Simulation summary

HSE06 hybrid DFT predicts that CaFeS2O8 in C2/m has a calculated energy band gap of 4.21 eV.
DFT (PBEsol) predicts that MnPt3 in Pm-3m (on the lattice of MnFe3) has a magnetic moment per atom of 0.00 μB per atom. In experiments on unstrained MnPt3 (Cu3Au type, Pm-3m), the saturation moment per atom is 1.01 μB (0 K, ordered state).
PET-MAD-S 1.6 (machine-learned potential) predicts that In3PAsSb in P3m1 has a mean atomic volume of 29.5 A^3/atom.
WC gives BaSrCu3O5 in Amm2 (remark: doubtful: it includes the strain energy of another functional's geometry) a ΔHf of -1.48 eV atom⁻¹.
DFT (PBEsol) predicts that TiVRu2Si4 in P4/mmm has a ΔHf of -0.52 eV atom⁻¹.
vdW-DF-C09 gives Rb2LiBi in Cmcm ((001)-plane biaxial strain: -2%) a calculated energy band gap of 0.42 eV.
optB88-vdW predicts that KLaTe2 in R-3m has a ΔHf of -1.61 eV atom⁻¹.
r2SCAN meta-GGA gives In3AlGa3SbAs6 in Cm a ΔHf of -0.39 eV atom⁻¹.
r2SCAN meta-GGA predicts that WRuAl2 in Ama2 has a ρ_calc of 9.674 g/cm³, a mean nearest-neighbour distance of 2.584 angstrom, a lattice constant a of 4.549 angstrom, a b of 9.392 angstrom, a c-axis length of 5.446 angstrom and an Al-site bond length averaged over the 12 nearest neighbours of 2.738 angstrom.
DFT-LDA gives Cs2CdZrO4 in I-4 a ΔHf of -2.25 eV atom⁻¹.
r2SCAN meta-GGA predicts that MgCdZn2S4 in R3m (ε_[11-20] = -3.6%, uniaxial) has a c-axis length of 39.15 angstrom, a ρ_calc of 3.833 g/cm³, a mean nearest-neighbour distance of 2.364 angstrom, a smallest first-neighbour distance of cadmium of 2.482 angstrom, a longest Cd–neighbour distance in the first coordination sphere of 2.530 angstrom and a mean transverse strain ε_trans of 1.101 %.
r2SCAN meta-GGA predicts that Ti2Zr2N3 in C2/m has an electrical resistivity at 300 K of 26.3 μΩ·cm.
DFT (PBEsol) gives Cs2CdSnBr6 in Fm-3m (remark: without LO-TO splitting) a top zone-centre optical mode of 168 1/cm.
HISS+SOC predicts that MnP-type CoAs has a calculated energy band gap of 0.00 eV. When it is measured, the band gap is 0 eV (a metal, no gap).
r2SCAN meta-GGA predicts that rock-salt LaP in Fm-3m has a VRH Poisson's ratio of 0.241, an isotropic aggregate VP of 5.258 km/s, a transverse acoustic velocity vT in polycrystalline form of 3.072 km/s and a Debye temperature from elastic constants of 334.4 K.
vdW-DF-cx gives IrSnSe4 in C2/m ((100)-plane biaxial strain: +1.6%) a DOS within ~0.2 eV of EF of 0.636 states/eV per atom, a strain energy Es of 4.962 meV per atom and an average in-plane normal stress (+ tensile, − compressive) of 2.101 GPa.
r2SCAN meta-GGA predicts that C4Nb5Mo3 in Cm has a DOS within ~0.4 eV of EF of 0.417 states/eV per atom, a largest normal-mode wavenumber at the simulation cell's Brillouin-zone center of 655.9 1/cm and an alloy formation enthalpy from the P-3m1 parent compounds CMo2 and CNb2 of -23.49 meV per atom.
SevenNet-0 (machine-learned potential) predicts that Sr3CaBr8 in I4/mmm (remark: without LO-TO splitting) has a top zone-centre optical mode of 136 1/cm.
DFT (PBEsol) gives Zr2InMg in P4/mmm a DOS within ~0.2 eV of EF of 0.893 states/eV per atom, an avg. Fermi velocity vF of 3.198 10⁵ m/s, a modulus of rigidity (Hill average) of 32.34 GPa, a Hill-averaged Young's modulus of 85.79 GPa, a C11 of 104.4 GPa and a C12 of 84.00 GPa.
DFT (PBEsol) gives Ba3SrTaNbO9 in P3m1 a direction-averaged hole mass mh (harmonic mean) of 1.806 m_0 and a largest normal-mode wavenumber at the simulation cell's Brillouin-zone center of 824.7 1/cm.
SOGGA gives TiNi5 in Cmmm a Debye temperature from elastic constants of 503.5 K.
rMS-RPBEl predicts that Hf4PtCo in P4/mmm has a DOS within ~0.2 eV of EF of 0.671 states/eV per atom, a spin polarization around the Fermi energy of -6.47 % and a maximum spin magnetic moment on a single atom of 1.269 μB.
HSE06 hybrid DFT predicts that Ca2MgVO4 in Cmmm (remark: not the ground state) has a Ca–neighbour distance averaged over the 6 closest atoms of 2.278 angstrom.
WC gives MnNi2 in Fd-3m (remark: not the ground state) a magnetic moment per atom of 1.63 μB per atom.
mBJ gives CdZn3O4 in R-3m (keeping the MgZn3O4 lattice) a calculated lowest direct bandgap of 2.336 eV. Experimentally, CdZn3O4 (alloy, P63mc) has a band gap of 2.46 eV (film, near-band-edge luminescence).
optB88-vdW predicts that zinc-blende ZnSe in F-43m (at 2 GPa) has a mean atomic volume of 23.1 A^3/atom. In the lab, ZnSe (F-43m) at ambient pressure shows a volume of 22.55 Å³/atom (diffraction).
PET-OMAD-S (machine-learned potential) predicts that Zn4AsPN6 in Cm has a bulk modulus K of 172 GPa.
SOGGA predicts that Co3Al in I4/mmm has a magnetic moment per atom of 0.99 μB per atom.
DFT-LDA predicts that Be4SiGe in R-3m has a wavenumber of the lowest-lying optical phonon at the Brillouin zone centre (negative if imaginary) of -62.33 1/cm.
r2SCAN+D3(BJ)+SOC predicts that Mo4Se5STe2 in P1 (remark: doubtful: it includes the strain energy of another functional's geometry) has a ΔHf of -0.66 eV atom⁻¹.
r2SCAN meta-GGA predicts that Ti2InAl in I-4m2 has a mean atomic volume of 17.7 A^3/atom.
DFT (PBEsol) predicts that YPdAg4 in F-43m (keeping the CaPdAg4 lattice) has a DOS within ~0.2 eV of EF of 0.627 states/eV per atom, a direction-averaged ωp of 4.627 eV and a mean ρ0 × λ over crystal directions of 12.63 10⁻¹⁶ Ω m².